Calculated properties

crystal & symmetry & system & method & remark & result & observed \\
\hline
Ag2Cu3Ge & R-3m & - & SG4 & - & density of states within about 0.2 eV of the Fermi level 0.313 states/eV per atom & - \\
SrSc$_{2}$In$_{3}$ & No. 123 & same cell size and shape as CaSc$_{2}$In$_{3}$ & r²SCAN & - & mean distance to the nearest neighbour 3.100 Å; mean distance from the Sr site to its 14 nearest neighbours 3.524 Å & - \\
ordered Cd$_{0.25}$Mg$_{0.75}$S$_{0.25}$Te$_{0.75}$ & No. 160 & - & PET-MAD-S 1.6 (machine-learned potential) & - & shear modulus (Hill average) 14.60 GPa; Young's modulus (Hill average) 39.14 GPa; elastic constant C11 66.10 GPa; elastic constant C12 30.90 GPa; elastic constant C13 27.72 GPa; elastic constant C33 62.67 GPa & - \\
chalcostibite CuSbS$_{2}$ & No. 62 & uniaxial [001] strain of +0.5% & r²SCAN & - & volume 21.1 Å³/atom & unstrained CuSbS2 (Pnma): volume = 20.70 Å³/atom (diffraction) \\
L12 Ni$_{3}$Fe & - & - & PET-OMat-S (machine-learned potential) & without LO-TO splitting & highest zone-center phonon frequency 278 cm-1 & - \\
CuAlTe2 & R-3m & - & GGA-PBEsol & - & phonon-limited resistivity at 300 K 45.1 μΩ cm & - \\
CsCuC$_{2}$ & No. 123 & - & HSE & - & mean electron effective mass 0.49 m_e & - \\
Rb$_{2}$NaTiOF$_{5}$ & No. 107 & - & AM05 & - & hole mass (harmonic mean over directions) 4.292 m_e & - \\
Cd$_{2}$MnICl$_{5}$ & No. 8 & - & r²SCAN+rVV10 & - & volume 26.5 Å³/atom & - \\
Au$_{3}$InSb & No. 187 & - & vdW-DF3-opt1 & - & calculated band gap 0.00 eV & - \\
La$_{2}$ZnO$_{2}$ & No. 139 & - & r²SCAN & - & density of states within about 0.2 eV of the Fermi level 0.506 states/eV per atom; shear modulus (Hill average) 21.39 GPa; Young's modulus (Hill average) 56.95 GPa; elastic constant C11 111.6 GPa; elastic constant C12 42.88 GPa; elastic constant C13 33.32 GPa & - \\
Pb$_{6}$STe$_{5}$ & No. 12 & - & HSE & doubtful: it includes the strain energy of another functional's geometry & formation energy -0.46 eV/atom & - \\
Cs$_{2}$RbNbSe$_{3}$Te & No. 8 & - & r²SCAN & - & volume 41.3 Å³/atom & - \\
ZrTa$_{3}$C$_{4}$ & No. 139 & - & SevenNet-l3i5 (machine-learned potential) & without LO-TO splitting & highest zone-center phonon frequency 629 cm-1 & - \\
CaLaAg$_{2}$As$_{2}$ & No. 164 & - & optB88-vdW & - & calculated band gap 0.00 eV & - \\
Hf$_{3}$NbN$_{4}$ & No. 47 & - & MACE-MPA-0 (machine-learned potential) & - & lowest optical phonon at the zone centre (negative if imaginary) 54.79 cm⁻¹ & - \\
Co4CuAgAl2 & Cmmm & +4.5% biaxial strain in the (001) plane & WC & - & net magnetic moment 0.60 μB/atom & - \\
ordered In$_{0.5}$Al$_{1.5}$O$_{3}$ & No. 148 & - & PET-MAD-S 1.6 (machine-learned potential) & - & shear modulus (Hill average) 114.8 GPa; Young's modulus (Hill average) 287.7 GPa; elastic constant C11 431.2 GPa; elastic constant C12 145.1 GPa; elastic constant C13 76.76 GPa; elastic constant C33 324.8 GPa & - \\
Ni$_{2}$Ga$_{2}$Al & No. 164 & biaxially strained by -0.5% in the (0001) plane & GGA-PBEsol & without LO-TO splitting & highest zone-center phonon frequency 369 cm-1 & - \\
V$_{2}$InN & No. 166 & - & GGA-PBEsol & without LO-TO splitting & highest zone-center phonon frequency 637 cm-1 & - \\
MgZn$_{2}$Se$_{3}$ & No. 157 & same cell size and shape as MgZn$_{2}$S$_{3}$ & HSE & - & calculated smallest direct gap 3.356 eV & - \\
CsSrH$_{2}$F & No. 123 & 1.5 GPa & r²SCAN+D3(BJ)-ATM & - & lowest optical phonon at the zone centre (negative if imaginary) 58.02 cm⁻¹; mean electronic relative permittivity 2.829; long-wavelength refractive index (mean over directions) 1.682; birefringence (extraordinary less ordinary index) -0.005 & - \\
Rh$_{5}$Zn & No. 123 & biaxially strained by +0.8% in the (001) plane & r²SCAN & - & strain normal to the (001) plane -0.946 % & - \\
ordered GeS$_{0.25}$Se$_{0.25}$Te$_{0.5}$ & No. 160 & 1.5 GPa & r²SCAN & without LO-TO splitting & highest zone-center phonon frequency 239 cm-1 & - \\
Mn$_{3}$HgTe$_{4}$ & No. 1 & uniaxial [010] strain of -1.5% & r²SCAN+rVV10 & - & calculated band gap 1.46 eV & - \\
CoPdNi$_{4}$ & No. 156 & uniaxial [11$\bar{2}$0] strain of +1.2% & PBEsol+DMFT & - & largest lasting moment of a d shell in the paramagnet 1.292 μB; largest instantaneous moment of a d shell 1.787 μB; mass enhancement of the quasiparticles 2.690 & - \\
RbCaIrH$_{6}$ & No. 216 & - & LDA & - & lowest optical phonon at the zone centre (negative if imaginary) 105.0 cm⁻¹; mean electronic relative permittivity 3.964; long-wavelength refractive index (mean over directions) 1.991; birefringence (extraordinary less ordinary index) 0.000 & - \\
InGa$_{3}$AsBi$_{3}$ & No. 38 & biaxially strained by +1% in the (001) plane & GGA-PBEsol & - & volume 31.0 Å³/atom & - \\
Ba$_{2}$AlNbO$_{6}$ & No. 225 & - & r²SCAN & - & calculated band gap 3.48 eV & - \\
Au$_{2}$InO$_{4}$ & No. 88 & same cell size and shape as Cu$_{2}$InO$_{4}$ & GGA-PBEsol & without LO-TO splitting & highest zone-center phonon frequency 667 cm-1 & - \\
Rb$_{2}$InSbTe$_{4}$ & No. 10 & - & r²SCAN & without LO-TO splitting & highest zone-center phonon frequency 157 cm-1 & - \\
CeCoGe$_{3}$ & No. 107 & uniaxial [100] strain of -0.5% & r²SCAN & - & lattice constant c 9.706 Å; density 7.791 g/cm³; mean distance to the nearest neighbour 2.449 Å; shortest distance from Ce to its first shell of neighbours 3.083 Å; longest distance from Ce to its first shell of neighbours 3.461 Å; mean transverse strain 0.135 % & unstrained CeCoGe3 (tetragonal BaNiSn3 type, I4mm): a = 4.32, c = 9.835 Å (300 K, powder X-ray diffraction) \\